When the (010) GaAlAs2 surface (Cm, No. 8) (6.0 Å thin film) is calculated with r2SCAN, the electron affinity χ is 4.4 eV. When the (110) zinc-blende aluminum phosphide surface (F-43m, No. 216) (11.6 Å thin film) is calculated with HSE06, the electron affinity χ is 4.3 eV. We ran PBE on the (010) surface of HfZrO4 (Pmmn) (7.1 Å film) and found that its electron affinity χ is 2.1 eV. We ran r2SCAN on the (11-20) In4As3Sb surface (P3m1, No. 156) (11.1 Å thin film) and found that its electron affinity χ is 4.2 eV. We ran HSE06@PBE on the (110) zinc-blende silicon carbide surface (slab thickness 15.4 Å, H-passivated) and found that its electron affinity χ is 3.0 eV. We ran HSE06@PBE on the (11-20) surface of LaLuO3 (P3m1) (5.6 Å film) and found that its electron affinity χ is 1.3 eV. We ran revPBE+D3 on a sheet of GeSSe (remark: doubtful) and found that its electron affinity χ is 5.7 eV. We ran PBEsol on the (11-20) Pb3Sn2S2Se3 surface (R-3m, No. 166) (8.6 Å thin film) and found that its electron affinity χ is 3.7 eV. We ran HSE06 on the (100) hafnium titanate surface (P2_1, No. 4) (9.9 Å thin film) and found that its electron affinity χ is 4.4 eV. When the (010) hafnium silicate surface (Cmmm, No. 65) (16.3 Å thin film) is calculated with HSE06@PBE, the electron affinity χ is 5.0 eV. We ran PBE on the (11-20) surface of InGaAlP3 (P3m1) (7.9 Å film) and found that its electron affinity χ is 4.0 eV. When the (001) aluminum tantalate surface (P2/c, No. 13) (7.3 Å thin film) is calculated with SCAN, the electron affinity χ is 3.6 eV. When the (010) surface of Ga3P2Sb (Imm2) (18.2 Å film) is calculated with PBEsol, the electron affinity χ is 4.1 eV. When the (11-20) strontium nitride fluoride surface (R-3m, No. 166) (7.6 Å thin film) is calculated with PBE0@PBE, the electron affinity χ is 1.4 eV. When the (100) YScN2 surface (P4/nmm, No. 129) (8.4 Å thin film) is calculated with PBE, the electron affinity χ is 2.8 eV. When an isolated sheet of GeBi2Se2Te2 (R3m, No. 160) (1-layer-thick film) is calculated with LDA (remark: doubtful), the electron affinity χ is 4.5 eV. We ran HSE06 on the (11-20) Al2AsBi surface (R3m, No. 160) (4.2 Å thin film) and found that its electron affinity χ is 3.3 eV. When the (111) surface of Cs2SnI6 (Fm-3m) (20.9 Å film) is calculated with r2SCAN, the electron affinity χ is 5.4 eV. We ran r2SCAN+D3(BJ) on an isolated sheet of AsSbSe2Te (R3m, No. 160) (2 monolayers) (remark: doubtful) and found that its electron affinity χ is 4.8 eV. In experiments on the (10-10) surface of GaN (P63mc), the electron affinity is 4.06 eV ((10-10) face, scanning tunnelling spectroscopy in vacuum). We ran PBE+D4 on the (10-10) surface of wurtzite GaN (P63mc) (5.5 Å film) and found that its electron affinity χ is 3.8 eV. When a sheet of SnGe3S2Se2 (Pm) (1 layer) is calculated with rVV10 (remark: doubtful), the electron affinity χ is 3.5 eV. Experimentally, InSe (layered, R3m) has an electron affinity of 4.45 eV (few layers). When a sheet of beta-InSe (P63/mmc) (2 layers) is calculated with optB86b-vdW, the electron affinity χ is 4.8 eV. When the (010) M'-yttrium tantalate surface (P2/c, No. 13) (5.4 Å thin film) is calculated with HSE06@PBE, the electron affinity χ is 2.3 eV. When a sheet of Sb2S3 is calculated with PBEsol, the electron affinity χ is 4.8 eV.